Calculated properties

Compound	Symmetry	System	Functional	Remark	Result	experiment
Cd2HgTe3	-	(100) film, about 14 Å thick ({11-20} on the underlying hexagonal axes), with S for the outermost Te	HLE16	-	electron affinity (EA) 5.40 eV	-
hexagonal AsAu2PSr2	P-6m2, no. 187	(11-20) facet, 11.0 Å thick layer	r²SCAN+SOC	-	electron affinity (EA) 3.61 eV	-
tetragonal Al2STe	P4/mmm, no. 123	-	vdW-DF-cx	-	density of states N(E) averaged over approximately EF ± 0.4 eV 0.351 states/eV per atom; excess enthalpy over a mechanical mixture of Fm-3m AlTe and Fm-3m AlS 106.4 meV per atom	-
monoclinic Pd7Si2Sr3	C2/m, no. 12	-	HSE06	-	density of states N(E) averaged over approximately EF ± 0.4 eV 0.315 states/eV per atom	-
SrCuBi	P-6m2	(11-20) surface, 13.6 Å film	HSE06	doubtful	calculated band gap Eg 0.31 eV	-
rhombohedral AlCo3Sc2	R-3m, no. 166	Si(Al), 1 out of 4	r²SCAN	-	substitutional energy -1.11 eV	-
H2S2SeTh2	-	As(Se) in a sheet, 1 out of 4	PET-OMat-S (machine-learned potential)	-	substitutional energy 1.50 eV	-
orthorhombic barium carbonate	Ama2, no. 40	Na(Ba), 1 out of 6	PBEsol	-	average bond length at the dopant site (6 nearest neighbors) 2.641 Å; volumetric strain based on volume per atom -2.365 %	-
rhombohedral O6PbSr4	R-3c, no. 167	-	MS2	-	me* 0.39 mₑ	-
orthorhombic Ga4NP2Sb	Pmm2, no. 25	neutral V(Ga) (next to 2 N), supercell of 32 atoms	r²SCAN	-	average outward relaxation of the first-neighbor shell around the defect 0.240 Å; maximum change in position of a host atom 0.483 Å	-
Ti2SnO6	P-31m	(11-20) surface, 10.0 Å film	r²SCAN	-	E_vac − E_VBM 7.77 eV	-
rhombohedral Ge3Sn	R3m, no. 160	(11-20) facet, 8.3 Å thick hydrogen-passivated film	optB86b-vdW	-	electron affinity (EA) 3.83 eV	-
perovskite CrInO3	-	-	r²SCAN+rVV10	not the ground state	magnetization M 0.60 μB/atom	-
Pt2Te3	R-3m	-	rev-vdW-DF2	-	density of states N(E) averaged over approximately EF ± 0.4 eV 0.324 states/eV per atom	-
orthorhombic AlAuCu	Ama2, no. 40	Pd(Au), 1 out of 12	PBEsol	-	density of states N(E) averaged over approximately EF ± 0.4 eV 0.272 states/eV per atom	-
orthorhombic CsLi2Sb	Pmmn, no. 59	-	LDA	doubtful	directional harmonic mean hole mass ⟨1/mh*⟩⁻¹ 0.329 mₑ	-
tetragonal InIr4Sc5	P4/mmm, no. 123	-	r²SCAN	-	ΔEf -1.03 eV atom⁻¹	-
CrNi5	P4/mmm	-	HSE12	-	density of states N(E) averaged over approximately EF ± 0.2 eV 0.323 states/eV per atom; spin polarization near EF -36.06 %; highest spin moment of any atom 3.002 μB	-
tetragonal Ge3Ni2Zr	I4/mmm, no. 139	-	SOGGA	doubtful: it includes the strain energy of another functional's geometry	ΔEf -0.60 eV atom⁻¹	-
tetragonal O6V2W	P42/mnm, no. 136	(100) facet, 7.0 Å thick layer	r²SCAN	doubtful: the cells may be in different spin or electronic states, so their differences needn't come from the stated change	surface energy σ 1.18 J/m²	-
Zr5Te4	I4/m	(101) surface, 14.3 Å film	PBEsol	-	surface energy σ 1.37 J/m²	-
hexagonal titanium monosulfide	P63/mmc, no. 194	Ta(Ti), 1 out of 18	PBEsol	-	density of states N(E) averaged over approximately EF ± 0.4 eV 0.546 states/eV per atom	-
LaCe5CoSn2	Amm2	-	PBEsol	-	V/N 25.2 Å³/atom	-
orthorhombic AgAuCu4Sn2	Amm2, no. 38	Mg(Ag), 1 out of 4	optPBE-vdW	-	density of states N(E) averaged over approximately EF ± 0.4 eV 0.257 states/eV per atom	-
tetragonal AsP5Sr8	I-4, no. 82	-	r²SCAN	-	density of states N(E) averaged over approximately EF ± 0.4 eV 0.861 states/eV per atom	-
CaFe2Si2	Fmmm	-	r²SCAN	doubtful	V/N 15.6 Å³/atom	-
trigonal MoN6Ta5	P31m, no. 157	P(N) (next to 5 Ta), 1 out of 18	PET-OMat-S (machine-learned potential)	-	substitutional energy 4.03 eV	-
Y3Sc2AlN6	C2/m	(010) surface, 14.7 Å film	HISS	-	calculated band gap Eg 1.81 eV	-
orthorhombic AgAl6NiRu2	Amm2, no. 38	neutral V(Ru) (next to 1 Ag, 9 Al and 4 Ru), supercell of 30 atoms	WC	-	density of states N(E) averaged over approximately EF ± 0.4 eV 0.268 states/eV per atom	-
9R-BaRuO3	R-3m	-	PBEsol	-	V/N 13.4 Å³/atom	volume 13.78 Å³/atom (diffraction)
hexagonal La2O3	P-3m1	Si substituting for O (6-fold site), 11.1% Si	HSE06	-	calculated widest band gap in the vicinity of the Fermi level 1.335 eV; calculated highest occupied to lowest unoccupied eigenvalue gap 0.589 eV; total spin moment ms of the cell 2 μB; highest spin moment of any atom 0.486 μB	undoped La2O3 (P-3m1): band gap 5.7 eV
Mg5Au4Ge	P4/mmm	neutral Mg vacancy (site 3 of 3), 40-atom cell, from the pure elements	PBEsol	-	energy of formation 1.32 eV	-